Compound  Symmetry  Case  Functional  Remark  Highest-frequency Γ mode without LO–TO splitting [cm-1]  experiment
Hf3ZrB2S2  P3m1  -  PBEsol  without LO-TO splitting  581  -
AuAg4  I4/m, No. 87  at 5 GPa  r2SCAN  without LO-TO splitting  164  -
Mg3Sb2O8  R-3m  -  PET-OMAD-S+D3(BJ) (machine-learned potential)  without LO-TO splitting  762  -
InGa5Sb6  R3, No. 146  -2% biaxial strain in the (0001) plane  PET-OMAD-S (machine-learned potential)  without LO-TO splitting  223  -
D022 TaPd3  I4/mmm  -  EAM (force field)  without LO-TO splitting  188  -
PdNi2Al  P4/mmm, No. 123  -  HSE06  without LO-TO splitting  291  -
Ti2Ru3AgAl2  P4/mmm, No. 123  -  PET-OMAD-S (machine-learned potential)  without LO-TO splitting  399  -
TiZrSn2Bi2  P4mm  -  r2SCAN  without LO-TO splitting  212  -
MoTe2  P-6m2, No. 187  -  r2SCAN+rVV10  without LO-TO splitting  294  MoTe2 (P63/mmc): highest zone-centre phonon = 290 cm⁻¹ (micro-Raman)
Sc4Au3In  R-3m, No. 166  -  HSE06  without LO-TO splitting  222  -
CdHg3ZnTe5  R3m, No. 160  -  PBEsol  without LO-TO splitting  179  -
WSnO4  Pnna, No. 52  +2.25% biaxial strain in the (100) plane  PBEsol  without LO-TO splitting  949  unstrained WSnO4 (Pnna): highest zone-centre phonon = 778 cm⁻¹ (powder, micro-Raman spectroscopy)